First-principles data

As measured, SiO2 (P3121) has a volume of 12.56 Å³/atom (diffraction). We ran non-SCC DFTB (tight binding) on low quartz (SiO2) and found that its V/N is 12.3 Å³ per atom.